DFT results

Ba4PbO5 (I4), +2% biaxial strain in the (001) plane; r²SCAN; strain energy per atom: 6.544 meV atom⁻¹; mean biaxial stress (tension positive): 2.448 GPa
Ag2ZnGeS3Te (Cm); MACE-MPA-0+D3(BJ) (machine-learned potential); isotropic shear modulus μ (Hill approximation): 13.00 GPa; aggregate Young's modulus Y (VRH): 36.24 GPa; polycrystalline Poisson's ratio ν (Hill average): 0.393; polycrystalline longitudinal sound velocity: 3.763 km/s; polycrystalline shear wave velocity: 1.578 km/s; Debye characteristic temperature from elastic data: 186.9 K
Li3Au4Zn (P4/mmm); HSE06; calculated energy gap: 0.0 eV
delafossite PdCoO2, +2.4% biaxial strain in the (0001) plane; vdW-DF2 (remark: without LO-TO splitting); highest phonon wavenumber at q = 0 (without LO–TO splitting): 613 cm⁻¹ [measured: unstrained PdCoO2 (delafossite, R-3m): highest zone-centre phonon 730 cm⁻¹ (single crystal)]
CaPd2AsP3 (Imm2), +2.4% biaxial strain in the (001) plane; r²SCAN; strain energy per atom: 13.12 meV atom⁻¹; mean biaxial stress (tension positive): 4.186 GPa
Cu2InGaTe4 (I-4); GW (G0W0 from PBEsol); calculated direct band gap: 1.442 eV [measured: Cu2InGaTe4 (alloy, I-42d): band gap 1.27 eV (film, optical absorption)]
scheelite-type scandium vanadate, +2% biaxial strain in the (110) plane, other dimensions held; HSE06; calculated energy gap: 3.9 eV [measured: unstrained ScVO4 (I41/amd): optical gap 3.49 eV (77 K, lowest band of the luminescence excitation spectrum)]
FeTaO4 (iron(III) tantalate) (I-4m2), -2.4% biaxial strain in the (001) plane; HSE06; longest Ta–X distance (X = first-shell neighbor): 2.009 angstrom; (001) out-of-plane strain: 3.640 %
half-Heusler TiCoSb (F-43m); r2SCAN-L; calculated direct band gap: 1.772 eV
SrFeIrP2 (I-4m2); HSE06; calculated energy gap: 0.0 eV
Ca6PtAg (Amm2), +2.25% uniaxial strain along [010], other dimensions held; HSE06; calculated energy gap: 0.0 eV
Zr2SnN (R3m); r²SCAN; room-temperature resistivity: 19 μΩ cm
Sr4Pd4SbAs3 (Imm2); optB88-vdW; cell volume per atom: 25 Å3/atom
ordered Hf0.75Zr0.25Se2 (P2/m); PBEsol (remark: doubtful: it relaxed to a cell whose proportions differ from the given one's by over 8%); cell volume per atom: 25 Å3/atom
CdAlF6 (R-3); PET-MAD-S 1.6 (machine-learned potential); heat of formation: -2.8 eV per atom
ordered NbGa0.5Al1.5 (R-3m), at 9 GPa; PBEsol+DMFT; largest long-lived d-shell local moment in the paramagnetic state: 0.112 μ_B; largest instantaneous d-shell magnetic moment: 1.743 μ_B; quasiparticle mass enhancement: 1.089
AgAlO2 (silver aluminate) (Pna21), -2.4% biaxial strain in the (001) plane; PBEsol (remark: doubtful); average high-frequency dielectric constant: 4.585; directionally averaged long-wavelength refractive index: 2.141
Ni4CuAl3 (P4/mmm); r²SCAN; room-temperature resistivity: 7 μΩ cm
CdZn3SeTe3 (Amm2); r²SCAN; static ε_r: 10
In2BP3 (I-4m2); PET-OMAD-S (machine-learned potential); lowest Γ-point phonon frequency excluding acoustic modes (imaginary reported as negative): 53.69 cm⁻¹; average lattice thermal conductivity at 300 K: 13.64 W/mK; κ_L perpendicular to c at 300 K: 15.78 W/mK; κ_l,avg (300 K, no isotope scattering): 13.73 W/mK
Pb5SSe3Te (I4mm), -2.25% uniaxial strain along [001]; WC; strain energy per atom: 6.404 meV atom⁻¹; σ (uniaxial, tension positive): -3.333 GPa
Sr2ScO3Cl (P4/nmm), +3% uniaxial strain along [110], other dimensions held; r2SCAN+D3(BJ)-ATM; average high-frequency dielectric constant: 3.534; directionally averaged long-wavelength refractive index: 1.880
In3Ga3As2Sb4 (Pmm2); PET-OMAD-S (machine-learned potential); Debye characteristic temperature from elastic data: 218.7 K
HfTiN (P4/nmm); WC; mean density of states in a window of roughly ±0.2 eV centred on E_F: 0.532 states/eV per atom
BaCaSbF (P4/nmm); PBEsol (remark: doubtful); average high-frequency dielectric constant: 6.639; directionally averaged long-wavelength refractive index: 2.577
TiSiTaC3 (Imm2); SevenNet-l3i5 (machine-learned potential); heat of formation: -0.3 eV per atom
CsHgBiF6 (P3); HSE06; calculated energy gap: 4.2 eV
Zr3GeO8 (P-43m); mBJ (remark: doubtful); hole effective mass (harmonic mean over directions): 3.479 m_e
MnGaP2O8 (C2), on the lattice of AlGaP2O8; PBEsol (remark: without LO-TO splitting); highest phonon wavenumber at q = 0 (without LO–TO splitting): 1125 cm⁻¹
AgScMnCl6 (P312); r²SCAN (remark: doubtful); average electron effective mass: 1.70 m_e
NiY2SiO6 (R-3); PBEsol+DMFT; largest long-lived d-shell local moment in the paramagnetic state: 1.858 μ_B; largest instantaneous d-shell magnetic moment: 1.901 μ_B
BaLa2Se3 (P-3m1), +3.6% shear strain between [11-20] and [0001]; LDA+SOC; mean density of states in a window of roughly ±0.2 eV centred on E_F: 0.493 states/eV per atom